Computed values

PET-OMat-S (machine-learned potential) gives bcc strontium a volume of 53.8 Å³ per atom. Measurements on Sr (Fm-3m) find a volume of 56.32 Å³/atom (diffraction).

PW91 predicts that trigonal lanthanum yttriate(112̄0) surface (P3m1) (7.6 Å slab) (remark: doubtful: it includes the strain energy of another functional's geometry) has a surface energy of 1.15 J/m².

MACE-MPA-0+D3(BJ) (machine-learned potential) predicts that anatase hafnium dioxide has a volume of 14.1 Å³ per atom. When HfO2 (P21/c) is measured, the volume is 11.53 Å³/atom (diffraction).

PBE predicts that the (001) surface of Pt (Fm-3m) (13.9 Å film) has a surface energy of 1.89 J/m². Experimentally, Pt (Fm-3m) has a mean surface energy of 2.28 J/m² (polycrystal).

PBE+D3(BJ) predicts that SiGeS2Se2 (P21/m) (remark: doubtful) has a density of states within about 0.4 eV of the Fermi level of 0.178 states/eV per atom.

PBEsol gives tetragonal barium silicide (I4₁/amd) an energy of formation of -0.40 eV per atom. In the lab, BaSi2 (Pnma) shows a formation enthalpy of -36.6 kcal/mol, or -0.529 eV/atom (298 K).

HSE06 gives selenium on the phosphorus site in trigonal Al₃PAsSb (P3m1) (1 of 4 replaced) a calculated gap between filled and empty levels of 0.000 eV.

PBE predicts that rhombohedral MnCu(112̄0) surface (R3̄m) (7.7 Å slab) (remark: not the ground state) has a mean distance to the nearest neighbour of 2.526 Å, a distance between the film's outermost nuclei of 6.789 Å and a shortest distance between two atoms of 2.475 Å.

PBEsol gives orthorhombic CsRbSiBrI₅(010) surface (Imm2) (11.9 Å slab) a mean distance to the nearest neighbour of 2.865 Å, a distance between the film's outermost nuclei of 11.62 Å and a shortest distance between two atoms of 2.410 Å.

PBE predicts that a sheet of HfSTe (P63mc) (1 layer) (remark: doubtful) has an ionization potential of 5.13 eV.

LDA predicts that a two-dimensional (2D) nanosheet of rhombohedral InSbTe₃ (R3m) (3 layers thick) (remark: doubtful) has a density of states within about 0.2 eV of the Fermi level of 0.167 states/eV per atom.

PBE0@PBE gives monoclinic aluminum orthophosphate(001) surface (P2₁) (4.5 Å slab) an electron affinity of 1.85 eV.

PBEsol predicts that cubic neodymium hexaboride (Pm3̄m) has a net moment of 0.49 μB per atom.

r2SCAN gives NbSSe (P3m1) (remark: doubtful) a density of states within about 0.4 eV of the Fermi level of 0.678 states/eV per atom.

PW91 predicts that zircon-type scandium(III) phosphate(110) surface (I4₁/amd) (4.7 Å slab) has an ionization potential of 7.89 eV.

PET-OMat-S (machine-learned potential) predicts that a neutral nitrogen vacancy defect (next to 3 Mo and 3 Ta) in hexagonal WMo₂TaN₄ (P6̄m2) (32-atom host supercell, chemical potentials taken from the elemental phases) has a defect formation energy of 2.98 eV.